Computed values

formula	symmetry	case	theory	remark	result	measured
Ga2In2N3As	P3m1	-	OFR2	-	N(E) within ~0.2 eV of EF 0.086 states/eV per atom	-
WN2 (tungsten dinitride)	P-6m2	-1.2% (10-10) biaxial strain	PET-OMAD-S (machine-learned potential)	-	cell volume per atom 9.3 Å^3/atom	unstrained WN2 (R-3m): volume = 13.18 Å³/atom (diffraction)
MoZrS4	Pm	-1.5% (001) biaxial strain	rVV10	without LO-TO splitting	highest-frequency Γ mode without LO–TO splitting 371 cm-1	-
IrSnF6	R-3	-	SevenNet-l3i5 (machine-learned potential)	-	VRH shear modulus G 8.59 GPa; E_VRH 21.16 GPa; elastic modulus C11 20.97 GPa; elastic modulus C12 1.56 GPa; elastic modulus C13 14.55 GPa; elastic modulus C33 37.37 GPa	-
AlZnNO	Pca21	-	SevenNet-l3i5 (machine-learned potential)	without LO-TO splitting	highest-frequency Γ mode without LO–TO splitting 749 cm-1	-
In3BN2P2	P-4m2	-	PBEsol+D3	-	theoretical band gap 0.00 eV	-
SnCu5	C2/m	-	DFT-r2SCAN	-	crystallographic density Dx 9.188 g/cm³; mean NN distance 2.595 Å; lattice parameter a 4.587 Å; b 8.003 Å; length of lattice vector c 4.544 Å; conventional unit cell angle β 109.0 deg	-
WTa5	C2/m	-	DFT-r2SCAN	-	lattice parameter a 10.39 Å; b 3.262 Å; length of lattice vector c 6.584 Å; crystallographic density Dx 17.07 g/cm³; mean NN distance 2.800 Å; conventional unit cell angle β 108.4 deg	-
Ba2ScSbO6	Fm-3m	+2.25% biaxial strain in the (001) plane, other dimensions held	N12	-	E(ε) − E(0) 13.90 meV atom⁻¹; mean in-plane stress (negative in compression) 7.196 GPa	-
ScSb2SeS3Br	Cm	-	DFT-r2SCAN	-	theoretical band gap 1.57 eV	-
TaHfGe	I4/mmm	-	DFT-HSE06	-	cell volume per atom 18.3 Å^3/atom	-
InGaNAs	Pmn21	-1% (001) biaxial strain	DFT-r2SCAN	without LO-TO splitting	highest-frequency Γ mode without LO–TO splitting 579 cm-1	-
ZnCuNiSr	R3m	-	r2SCAN+rVV10	-	ΔEf -0.14 eV/atom	-
NiAs-type CoS	P63/mmc	-	HSE03	-	theoretical band gap 0.00 eV	-
ZnNbF6	P312	+2.4% biaxial strain in the (0001) plane	DFT-r2SCAN	-	lowest zone-center optical phonon frequency (negative if imaginary) 93.75 cm-1	-
PtBa3O4	I4/mmm	+0.5% (001) biaxial strain	DFT-PBEsol	-	E(ε) − E(0) 0.872 meV atom⁻¹; mean in-plane stress (negative in compression) 1.569 GPa	-
Mo3VN4	P-3m1	-	DFT-PBEsol	-	lowest zone-center optical phonon frequency (negative if imaginary) 133.9 cm-1; 300 K lattice-scattering resistivity in the basal plane 16.37 μΩ-cm; phonon-limited resistivity along the c axis at 300 K 52.81 μΩ-cm; electron-phonon coupling constant λ 0.708; conduction-electron mean free path at 300 K 4.087 nm	-
β-GaS	P63/mmc	+2.4% shear strain between [1-100] and [0001]	HSE06+D3	-	theoretical band gap 2.53 eV	unstrained GaS (P63/mmc): band gap = 2.5 eV
CsKCa2P2	P4mm	-	DFT-PBEsol	-	ε(0) 14.6	-
Pd (palladium)	-	uniaxially strained by +0.8% along [111]	DFT-HSE06	-	theoretical band gap 0.00 eV	unstrained Pd (Fm-3m): band gap = 0 eV (a metal, no gap)
ω-tungsten diboride	-	-	DFT-r2SCAN	-	lowest zone-center optical phonon frequency (negative if imaginary) 93.15 cm-1	-
Cd4SSe3	R3m	-	DFT-HSE06	-	lattice parameter a 4.297 Å; length of lattice vector c 42.16 Å; crystallographic density Dx 5.311 g/cm³; mean NN distance 2.616 Å; shortest Se nearest-neighbour distance 2.646 Å; maximum distance from Se to its first-shell neighbors 2.662 Å	-
Al6WNbHf4	C2/m	-	optB86b-vdW	doubtful: it includes the strain energy of another functional's geometry	ΔEf -0.28 eV/atom	-
AuPd	C2/m	-	DFT-PBEsol	without LO-TO splitting	highest-frequency Γ mode without LO–TO splitting 200 cm-1	-